Calculated properties

MgGeO3 [R32], +0.8% biaxial strain in the (11-20) plane / DFT (PBE) / volume: 10.1 Å³/atom [lab value: unstrained MgGeO3 (C2/c): volume = 10.88 Å³/atom (293 K, diffraction)]
ordered Si0.25Ge0.75 [P3m1], -0.75% biaxial strain in the (0001) plane / DFT (PBEsol) / volume: 21.9 Å³/atom
TiTaRu2 [Fm-3m], at 3 GPa / DFT (PBE) / volume: 15.1 Å³/atom
WCu5 intermetallic [P6_322], at 12 GPa / DFT (r2SCAN) / volume: 11.7 Å³/atom
BiSbSeTe2 [Cm] / DFT-LDA / volume: 30.1 Å³/atom
PtCuAl4 intermetallic [I422] / DFT (PBE) / volume: 15.7 Å³/atom
Pd2Au intermetallic [P6_3/mmc], at 6 GPa / EAM (force field) / volume: 15.3 Å³/atom
Nb5N6 [P63/mcm], +3.6% uniaxial strain along [11-20] / DFT (PBEsol) / volume: 11.1 Å³/atom [lab value: unstrained Nb5N6 (P63/mcm): volume = 11.02 Å³/atom (diffraction)]